We ran LAK on Heusler Co2FeSi and found that its heat of formation is -0.3 eV/atom. As measured, Co2FeSi (Fm-3m) has a formation enthalpy of -154 kJ/mol, or -0.398 eV/atom (powder, 298 K, high-temperature direct synthesis calorimetry).
We ran revTPSS on beta-FeB (Pnma) and found that its K0 is 311 GPa. When it is measured, the bulk modulus is 248 GPa (powder, X-ray diffraction in a diamond anvil cell to 24 GPa).
We ran optB88-vdW on D022 vanadium trialuminide (I4/mmm) and found that its total magnetic moment per atom is 0.0 Bohr magnetons per atom.
When Yb2CdS4 thiospinel is calculated with optB88-vdW, the unit-cell parameter a is 11.173 Å. When it is measured, a = 11.04 Å (spinel).
We ran r2SCAN+D4 on Ba3ThSe7 (Imm2) and found that its heat of formation is -1.9 eV/atom.
When defect chalcopyrite zinc indium telluride (cell and ions relaxed in r2SCAN+rVV10) is calculated with G0W0 from HSE06, the theoretical bandgap energy is 2.1 eV. As measured, ZnIn2Te4 (I-4) has a band gap of 1.4 eV (roughly, a direct gap, at an unstated temperature, by optical absorption).
We ran PBE0 on PrLuSe3 (Cmcm) (remark: 4f levels left out) and found that its theoretical bandgap energy is 1.8 eV. Measurements on PrLuSe3 (Cmcm) find an optical gap of 1.56 eV (at an unstated temperature, by diffuse reflectance).
We ran GGA-PBE on TeCl4 (C2/c) (remark: it relaxed far from the starting structure) and found that its unit-cell parameter a is 18.626 Å, its lattice parameter b is 10.729 Å, its unit-cell edge length c is 17.374 Å and its β angle is 112.84 °.
When DyVO4 (I41/amd) is calculated with HSEsol, the shear modulus of a randomly oriented polycrystal is 56.5 GPa, the orientation-averaged Young's modulus is 151 GPa, the aggregate Poisson's ratio is 0.334, the elastic stiffness coefficient c11 is 275 GPa, the elastic stiffness coefficient c12 is 52.7 GPa and the elastic stiffness coefficient c13 is 94.5 GPa. In the lab, it shows a C11 of 242 GPa (tetragonal I4_1/amd, 298 K, Brillouin scattering) and a C12 of 50 GPa (tetragonal I4_1/amd, 298 K, Brillouin scattering).
When spinel zinc gallate (Fd-3m) is calculated with LDA, the shear modulus of a randomly oriented polycrystal is 88.3 GPa, the orientation-averaged Young's modulus is 232 GPa, the aggregate Poisson's ratio is 0.312, the elastic stiffness coefficient c11 is 282 GPa, the elastic stiffness coefficient c12 is 166 GPa and the elastic stiffness coefficient c13 is 166 GPa. Experimentally, it has a Young's modulus of 227 GPa (polycrystal).
When BiCdO2Cl (P21/m) is calculated with PBE0, the volume per atom is 19 Å3/atom. Experimentally, it has a volume of 18.65 Å³/atom (293 K, diffraction).
When marcasite-type RuAs2 (Pnnm) is calculated with r²SCAN, the heat of formation is -0.5 eV/atom.
We ran LDA on Sr3Cr2O8 (R-3m) and found that its m_spin(Cr) is 0.68 μ_B.
When NaAsS2 (P21/c) is calculated with rev-vdW-DF2, the heat of formation is -0.7 eV/atom.
When Na2In2SiS6 (Cc) is calculated with HSEsol, the volume per atom is 25 Å3/atom. As measured, it has a volume of 24.43 Å³/atom (293 K, diffraction).
When rock-salt BaS (Fm-3m) is calculated with r²SCAN, the heat of formation is -2.4 eV/atom. As measured, it has a formation enthalpy of -460 kJ/mol (298 K).
We ran GGA-PBE on samarium aluminate perovskite and found that its heat of formation is -3.2 eV/atom. Measurements on SmAlO3 (Pnma) find a formation enthalpy of -1790 kJ/mol (perovskite, 298 K).
When lanthanum tetraboride (LaB4) (P4/mbm) is calculated with BEEF-vdW, with its ensemble's spread, the heat of formation is -0.6 eV/atom.
When beryllium (Be) (P63/mmc) is calculated with HSE06+D3, the K0 is 136 GPa. When it is measured, the bulk modulus is 115 GPa (polycrystal, grade I-701-H).
We ran vdW-DF3-opt2 on Y5Sn3 (P63/mcm) and found that its heat of formation is -0.8 eV/atom. As measured, it has a formation enthalpy of -582.4 kJ/mol (calorimetry).
We ran HSE06+D3 on Sr(NO3)2 (Pa-3) and found that its unit-cell parameter a is 7.743 Å. When it is measured, a = 7.822 Å (173 K, diffraction).
We ran r2SCAN0 on PbFeO(BO3) (Pnma) and found that its unit-cell parameter a is 7.171 Å, its lattice parameter b is 5.961 Å and its unit-cell edge length c is 8.183 Å. As measured, PbFeO(BO3) (Pnma) has a = 7.009, b = 5.941, c = 8.334 Å (293 K, diffraction, on the paper's own axes).
We ran AM05 on CsOs2O6 (Fd-3m) and found that its volume per atom is 15 Å3/atom.
We ran r2SCAN+rVV10 with independent particles and r2SCAN+rVV10's gap, at long wavelengths on CsCl-type thallium bromide (Pm-3m) (cell and ions relaxed in r2SCAN+rVV10) and found that its refractive index (RI) is 2.45 and its birefringence is 0.000. Experiment gives it a refractive index of 2.418 (cubic, at 589 nm).
When CsCl-type LuIr is calculated with optB86b-vdW, the volume per atom is 18 Å3/atom. As measured, it has a volume of 18.46 Å³/atom (diffraction).
We ran revPBE on D022 TaAl3 (I4/mmm) and found that its heat of formation is -0.3 eV/atom. When it is measured, the formation enthalpy is -95.3 kJ/mol (298 K, Knudsen effusion mass spectrometry).
We ran optB86b-vdW on AlB2-type erbium disilicide and found that its heat of formation is -0.5 eV/atom.
When Tb4GaSbS9 (Aea2) is calculated with RPBE, the unit-cell parameter a is 13.719 Å, the lattice parameter b is 14.127 Å and the unit-cell edge length c is 14.480 Å. Experiment gives it a = 13.53, b = 13.85, c = 14.05 Å (293 K, diffraction, on the paper's own axes).
When hexagonal YAlO3 (P63/mmc) is calculated with GGA-PBEsol, the volume per atom is 12 Å3/atom. In the lab, it shows a volume of 12.34 Å³/atom (diffraction).
We ran revTPSS, Reuss's bound, as under hydrostatic pressure on Ca(OH)2 (P-3m1) and found that its K0 is 23 GPa. Measurements on it find a bulk modulus of 37.8 GPa (powder, static compression).
When baddeleyite (zirconia) is calculated with GGA-PBEsol, the heat of formation is -3.5 eV/atom. In experiments on it, the formation enthalpy is -1100.6 kJ/mol (baddeleyite, 298 K).
When SrFe2As2 (I4/mmm) is calculated with r2SCAN+D3 (remark: in its own antiferromagnetic order), the total magnetic moment per atom is 0.0 Bohr magnetons per atom.